Calculated properties

sphalerite (ZnS), +2.4% biaxial strain in the (001) plane
functional: GGA-PBEsol
longitudinal sound velocity v_l (polycrystalline): 5.361 km/s
speed of sound (shear waves, polycrystal): 2.871 km/s
Debye temperature derived from elastic moduli: 354.8 K
observed: unstrained ZnS (F-43m): transverse speed of sound = 2.776 km/s (295 K, Voigt-Reuss-Hill average of measured elastic constants), Debye temperature = 339 K (calorimetric, low-temperature heat capacity); unstrained ZnS (sphalerite, F-43m): longitudinal speed of sound = 5.38 km/s (isotropic polycrystal average)

TiNbCAs [P4/mmm]
functional: r²SCAN+D3(BJ)
electronic density of states near the Fermi level (within about 0.2 eV): 0.528 states/eV per atom
⟨v_F⟩: 5.674 10⁵ m/s
G_H: 114.6 GPa
E_VRH: 287.3 GPa
elastic modulus C11: 359.5 GPa
elastic modulus C12: 163.5 GPa